{"compound": "Yb2ScInO", "space_group": "P4/mmm", "method": "DFT (PBEsol)", "E_f [eV atom⁻¹]": -1.51}
{"compound": "Be2PN3", "space_group": "Cmc21", "system": "+1.5% uniaxial strain along [001], other dimensions held", "method": "MACE-MPA-0 (machine-learned potential)", "energy relative to the unstrained structure [meV/atom]": 2.974, "σ (uniaxial, tension positive) [GPa]": 7.941}
{"compound": "TiCu2Ga", "space_group": "F-43m", "method": "DFT (r2SCAN)", "lowest ω_opt(Γ) (< 0 if imaginary) [1/cm]": 161.0, "electron-phonon mass enhancement parameter λ": 0.417, "electronic MFP λ_e (T = 300 K) [nm]": 5.123}
{"compound": "Mg2HgSTe2", "space_group": "Imm2", "method": "DFT (PBEsol)", "mean atomic volume [Å³/atom]": 30.1}
{"compound": "Pb2HfZrO6", "space_group": "R3", "method": "mBEEF", "remark": "doubtful: it relaxed to a cell whose proportions differ from the given one's by over 8%", "hole conductivity effective mass (directional harmonic mean) [m_e]": 0.735, "ΔE_mix vs. R-3 PbHfO3 and R-3 PbZrO3 [meV/atom]": 0.381}
{"compound": "SiGe3O8", "space_group": "P2/m, No. 10", "method": "PBEsol+U", "computed minimum vertical band gap [eV]": 2.412}
{"compound": "Ti-Co-Al-Ga compound Ti4Co2AlGa5", "space_group": "I4mm, No. 107", "method": "DFT (PBEsol)", "net magnetization [μ_B/atom]": 0.07}
{"compound": "antiperovskite Ca3AuN", "system": "-2.4% uniaxial strain parallel to [001]", "method": "DFT (PBEsol)", "mean atomic volume [Å³/atom]": 21.4, "measured": "unstrained Ca3AuN (Pm-3m): volume = 22.42 Å³/atom (diffraction)"}
{"compound": "2H-NbS2", "space_group": "P63/mmc", "system": "+1.2% biaxial strain in the (0001) plane", "method": "r²SCAN+D3(BJ)", "a-axis lattice constant [Å]": 3.373, "lattice parameter c [Å]": 11.88, "ρ_calc [g/cc]": 4.455, "mean distance to the closest neighbouring atom [Å]": 2.482, "min. Nb–1NN distance [Å]": 2.482, "longest Nb bond length in the first coordination shell [Å]": 2.482, "measured": "unstrained NbS2 (2H, P63/mmc): a = 3.31, c = 11.89 Å (diffraction); unstrained NbS2 (hexagonal, P63/mmc): density = 4.41 g/cm³"}
{"compound": "CsRbNaAlH6", "space_group": "F-43m, No. 216", "system": "biaxially strained by -1% in the (001) plane", "method": "DFT (LDA)", "energy relative to the unstrained structure [meV/atom]": 0.555, "mean in-plane stress σ_∥ (positive = tensile) [GPa]": -0.654}
{"compound": "hafnium zirconium nickel sulfide HfZrNiS4", "space_group": "Cm, No. 8", "system": "biaxially strained by +1% in the (001) plane", "method": "DFT (r2SCAN)", "lowest ω_opt(Γ) (< 0 if imaginary) [1/cm]": 94.48}
{"compound": "Sr2CaSnTe2Se2", "space_group": "P2/m, No. 10", "method": "mTASK", "electron effective mass m* [m_e]": 0.38}
{"compound": "AlPt2In", "space_group": "Cmcm", "method": "DFT (r2SCAN)", "E_f [eV atom⁻¹]": -0.76}
{"compound": "Ca-Ga-Al compound Ca4Ga2Al", "space_group": "R-3m, No. 166", "method": "DFT (r2SCAN)", "near-Fermi-level density of states (DOS, window half-width ≈ 0.2 eV) [states/eV per atom]": 0.458}
{"compound": "Mn-Ga-Sn compound MnGaSn", "space_group": "I4mm, No. 107", "system": "(001) plane strained biaxially by +1.5%, remaining dimensions unchanged", "method": "LAK", "near-Fermi-level density of states (DOS, window half-width ≈ 0.4 eV) [states/eV per atom]": 0.484, "highest spin moment of any atom [μB]": 3.931}
{"compound": "Mo2SSe2Te", "space_group": "R3m", "system": "-2.4% biaxial strain in the (0001) plane", "method": "LC-ωPBE", "computed energy gap [eV]": 4.81}
{"compound": "calcium ruthenium oxide CaRu2O6", "space_group": "P-31m, No. 162", "method": "BLYP", "computed energy gap [eV]": 0.00}
{"compound": "Ag-Zn-Ga compound Ag2ZnGa", "space_group": "Cmmm, No. 65", "method": "DFT (PBEsol)", "lowest ω_opt(Γ) (< 0 if imaginary) [1/cm]": -35.33}
{"compound": "Mg-Sc-Ru compound MgScRu", "space_group": "P-62m, No. 189", "method": "DFT (r2SCAN)", "computed energy gap [eV]": 0.00}
{"compound": "PbZn4S2Se3", "space_group": "R3m", "method": "SG4", "computed energy gap [eV]": 0.55}
{"compound": "half-Heusler TiIrAs", "system": "at 2 GPa", "method": "hybrid DFT (HSE06)", "a-axis lattice constant [Å]": 5.857, "ρ_calc [g/cc]": 10.41, "mean distance to the closest neighbouring atom [Å]": 2.536}
{"compound": "Ag2NiGeS4", "space_group": "I-4, No. 82", "method": "DFT (r2SCAN)", "remark": "doubtful: the run may have ended in a false, metastable or unconverged electronic or spin state", "computed energy gap [eV]": 0.00}
{"compound": "lanthanum tantalum carbide LaTaC2", "space_group": "R-3m, No. 166", "method": "HSE12", "computed energy gap [eV]": 0.00}
{"compound": "Cu-Co-Pt-Mn compound Cu2Co2PtMn", "space_group": "P4/mmm, No. 123", "method": "DFT (PBEsol)", "net magnetization [μ_B/atom]": 1.15}
{"compound": "Ge3Sb4", "space_group": "Fd-3m", "method": "mTASK", "near-Fermi-level density of states (DOS, window half-width ≈ 0.4 eV) [states/eV per atom]": 0.612}
{"compound": "1T-PdSe2", "method": "PBEsol+DMFT", "largest paramagnetic-state d-shell local moment at long times [μB]": 0.020, "highest instantaneous on-site magnetic moment of the d electrons [μB]": 0.952, "mass enhancement m*/m": 1.033}
{"compound": "strontium bismuth oxide SrBi2O4", "space_group": "R-3m, No. 166", "system": "+3% uniaxial strain parallel to [11-20]", "method": "PBEsol+D3(BJ)", "mean atomic volume [Å³/atom]": 18.7}
{"compound": "calcium magnesium bismuth hydride CaMgBiH", "space_group": "P4/nmm, No. 129", "method": "DFT (r2SCAN)", "electron effective mass m* [m_e]": 0.35}
{"compound": "indium aluminum phosphide InAl2P3", "space_group": "Cc, No. 9", "method": "DFT (r2SCAN)", "mean atomic volume [Å³/atom]": 22.1}
{"compound": "Ag2GaBSe2S2", "space_group": "C2", "method": "hybrid DFT (HSE06)", "E_f [eV atom⁻¹]": -0.42}
{"compound": "rocksalt BaO", "space_group": "Fm-3m, No. 225", "method": "hybrid DFT (HSE06)", "mean atomic volume [Å³/atom]": 21.2}
{"compound": "Ba-Na-Cd-In compound Ba6NaCd2In3", "space_group": "Immm, No. 71", "system": "biaxially strained by +2% in the (010) plane", "method": "DFT (r2SCAN)", "remark": "without LO-TO splitting", "top zone-centre optical mode [1/cm]": 121}